Simulation summary

PBE predicts that a 2D form of Pt<sub>3</sub>S<sub>3</sub>Te<sub>2</sub>Se (+1% in-plane biaxial strain) (remark: doubtful) has a VBM depth below vacuum of 5.00 eV.
LDA gives Li<sub>2</sub>NiIn (F-43m, No. 216) (-2.4% (111) biaxial strain) a DOS near E<sub>F</sub> (about ±0.2 eV) of 0.434 states/eV per atom, a Fermi velocity averaged over the Fermi surface of 7.113 10⁵ m/s, an E<sub>strained</sub> − E<sub>unstrained</sub> of 7.930 meV/atom and an avg. in-plane stress (+ = tension) of -4.032 GPa.
LAK gives PbSnTe<sub>2</sub> (Pmm2, No. 25) (remark: doubtful: it relaxed to a cell whose proportions differ from the given one's by over 8%) an atomic volume of 38.3 Å³/atom.
PBEsol gives HgMg<sub>3</sub>S<sub>3</sub>Te (Cm, No. 8) (remark: doubtful) a directional harmonic mean hole mass ⟨1/m<sub>h</sub>*⟩⁻¹ of 0.463 m_0.
PBEsol gives Cd7ZnSe8 (P3m1) a lowest zone-centre optic mode frequency (negative when imaginary) of 14.38 cm^-1.
AM05 predicts that CoAu (R-3m) has a calculated VBM–CBM gap of 0.00 eV.
r2SCAN gives 4H-Ag (P63/mmc) an electronic DOS g(E<sub>F</sub>) of 0.263 states/eV per atom.
PBE gives Re<sub>3</sub>B (Cmcm, No. 63) a lattice parameter a of 2.902 Å, a lattice constant b of 9.399 Å, a c-axis length of 7.344 Å, a ρ of 18.88 g/cm³, a mean NN distance of 2.233 Å and a shortest B–X distance (X in the first shell) of 2.218 Å. Experimentally, it has a = 2.89, b = 9.313, c = 7.258 Å (diffraction, on the paper's own axes) and a density of 19.36 g/cm³ (orthorhombic, theoretical density from lattice).
r2SCAN gives a 2D form of VTe<sub>2</sub> a DOS spin polarization near E<sub>F</sub> of 74.53 %.
r2SCAN+D3(BJ) predicts that B3 AlP has an atomic volume of 20.3 Å³/atom.
HSE06@PBE gives a 2D form of Bi<sub>4</sub>SSe<sub>5</sub> a VBM depth below vacuum of 6.20 eV.
PBEsol gives FeCd13 (C2/m) (+3% uniaxial strain along [010]) a largest Cd–ligand distance in the first coordination shell of 3.618 Å and a mean transverse normal strain of -1.121 %.
PBEsol gives LuInGa<sub>2</sub>O<sub>6</sub> (P-3m1, No. 164) (-2% (0001) biaxial strain) (remark: doubtful) a calculated VBM–CBM gap of 2.06 eV.
vdW-DF-cx gives BaMnPbSb (Imm2, No. 44) (remark: doubtful: it includes the strain energy of another functional's geometry) a ΔH<sub>f</sub> of -0.27 eV per atom.
PBE predicts that Cs<sub>2</sub>Ge<sub>2</sub>Br<sub>3</sub>I<sub>3</sub> (Pmmm, No. 47) has a B<sub>0</sub> of 20 GPa.
PET-MAD-S 1.6 (machine-learned potential) predicts that Ga<sub>3</sub>Sb<sub>2</sub>As (P3m1, No. 156) has an atomic volume of 26.9 Å³/atom.
RPBE predicts that rock-salt HfC (Fm-3m, No. 225) (pressure: 3 GPa) has a DOS near E<sub>F</sub> (about ±0.2 eV) of 0.137 states/eV per atom.
MACE-MPA-0 (machine-learned potential) gives In<sub>2</sub>AlP<sub>2</sub>As (I-4m2, No. 119) a lowest zone-centre optic mode frequency (negative when imaginary) of 61.17 cm^-1.
EAM (force field) predicts that Co<sub>2</sub>NiAl (Pmmm, No. 47) (remark: doubtful: it relaxed to a cell whose proportions differ from the given one's by over 8%) has an atomic volume of 12.3 Å³/atom.
r2SCAN predicts that MoW2N3 (I4/mmm) (at 2 GPa) has an atomic volume of 10.2 Å³/atom.
GFN1-xTB (tight binding) gives CSi<sub>2</sub>N<sub>4</sub> (P2<sub>1</sub>/m, No. 11) a B<sub>0</sub> of 249 GPa.
HSE03 predicts that ordered Ba0.5Sr0.5HfO3 (Imm2) (under an applied pressure of 20 GPa) has a calculated VBM–CBM gap of 5.43 eV.
PBE predicts that TaC (P-6m2, No. 187) (using the MoC cell parameters) has a DOS near E<sub>F</sub> (about ±0.2 eV) of 0.699 states/eV per atom and a Fermi velocity averaged over the Fermi surface of 4.224 10⁵ m/s.
MACE-MPA-0 (machine-learned potential) predicts that CaCd<sub>2</sub>As<sub>2</sub> (P-3m1, No. 164) (+1.5% (0001) biaxial strain) has an atomic volume of 25.4 Å³/atom. In experiments on unstrained CaCd2As2 (P-3m1), the volume is 23.99 Å³/atom (diffraction).
LDA predicts that RbInS<sub>2</sub> (I-42d, No. 122) (pressure: 1.5 GPa) has an atomic volume of 26.6 Å³/atom. In experiments on RbInS2 (C2/c) at ambient pressure, the volume is 29.33 Å³/atom (diffraction).
SevenNet-l3i5 (machine-learned potential) gives Hf<sub>3</sub>V<sub>2</sub>N<sub>5</sub> (Immm, No. 71) a ΔH<sub>f</sub> of -1.46 eV per atom.
TPSS gives CoFePt<sub>2</sub>Ni<sub>4</sub> (Pmmm, No. 47) a DOS near E<sub>F</sub> (about ±0.2 eV) of 1.017 states/eV per atom, a DOS spin polarization near E<sub>F</sub> of -65.83 % and a highest spin magnetic moment among all atomic sites of 3.007 μB.
PBE predicts that Sr<sub>2</sub>CaF<sub>6</sub> (Immm, No. 71) has an average ε<sub>∞</sub> of 2.265.
PBE predicts that HfPtS<sub>2</sub>Se<sub>2</sub> (Imm2, No. 44) has a lowest zone-centre optic mode frequency (negative when imaginary) of 32.69 cm^-1.
PET-OMAD-S (machine-learned potential) predicts that Ag<sub>2</sub>Cu<sub>2</sub>Al (R3m, No. 160) (+0.8% (0001) biaxial strain) has an atomic volume of 14.6 Å³/atom.
PBEsol+D3(BJ) gives Bi<sub>8</sub>Se<sub>9</sub> (R-3m, No. 166) a calculated VBM–CBM gap of 0.00 eV.
GLLB-SC predicts that HfZrSn<sub>2</sub>S<sub>8</sub> (C2/m, No. 12) has an average electron effective mass of 0.27 m_0.